Simulation summary

Fe₉PtSn₂ (space group Cmmm), +3.6% axial strain in the [100] direction | PBEsol | longest distance from Pt to its first shell of neighbours: 2.724 Å | mean transverse strain: -1.169 %
SnSSe (space group P3̄m1), biaxial ε∥ = +1%, (0001) plane | PET-MAD-S 1.6+D3(BJ) (machine-learned potential) | volume: 24.7 Å³ per atom
Y₃NiAlS₇ (space group P6₃), biaxial ε∥ = +1%, (0001) plane | PBE (remark: doubtful) | energy relative to the unstrained cell: 1.203 meV/atom
ordered Mg₂Ge₀.₅Si₀.₅O₄ (space group C2/m) | PBE | lowest optical phonon at the zone centre (negative if imaginary): 163.9 cm⁻¹ | mean electronic relative permittivity: 3.241 | long-wavelength refractive index (mean over directions): 1.800
Pt3NiSi4 (space group Pm), +2% biaxial strain in the (001) plane | r2SCAN | computed band gap: 0.00 eV
Al₆As₂PSb₃ (space group Cm), shear strain of +1.5% between the [100] and [010] directions | PBEsol | mean electron mass: 0.11 electron masses
CrFeBr₄ (space group Cm) | vdW-DF2 | net moment: 1.32 μB per atom
HfTi₂N₃ (space group C2/m), biaxial ε∥ = +1.5%, (001) plane | PBEsol | lattice constant a: 13.50 Å | lattice constant b: 3.104 Å | lattice constant c: 6.044 Å | density: 8.527 g/cm³ | mean distance to the nearest neighbour: 2.125 Å | shortest distance from Ti to its first shell of neighbours: 2.069 Å
Pb3CdS4 (space group Pmmm), +1% biaxial strain in the (001) plane | PBE | energy relative to the unstrained cell: 1.411 meV/atom | mean in-plane stress, positive in tension: 0.978 GPa
B2 AlNi | EAM (force field) | volume: 13.3 Å³ per atom [observed: volume 11.96 Å³/atom (diffraction)]
ZrTiN₂O (space group Cc), -3% biaxial strain parallel to (001), zero out-of-plane strain | LDA | hole mass (harmonic mean over directions): 1.550 m_e
GeZr2SiO8 (space group Cmmm), Cmm2 order with 80% unlike pairs | r2SCAN | energy relative to the Cmm2 order with 60% unlike pairs: 14.52 meV/atom
In₅GaAsBi₅ (space group Pmm2) | PBE+D3(BJ) | volume: 27.9 Å³ per atom
InGa2As3 (space group Cm) | PBE | energy of formation: -0.28 eV per atom
NbSe2, sheet, +1% uniaxial strain along a shortest lattice vector | PBEsol | work function: 5.59 eV
2H-SiC (space group P63mc) | PET-MAD-S 1.6 (machine-learned potential) | energy relative to the R3m structure: 10.47 meV/atom